{"formula": "Re2C", "sg": "P63/mmc", "xc": "HSE06", "B0 [GPa]": 450, "lab value": "bulk modulus 375 GPa (single crystal, single-crystal XRD under compression)"}
{"formula": "orthorhombic OsB2", "sg": "Pmmn", "xc": "PET-OMAD, Reuss's bound at 300 K, on a structure that the potential relaxed and DFT didn't", "B0 [GPa]": 290, "lab value": "bulk modulus 365 GPa"}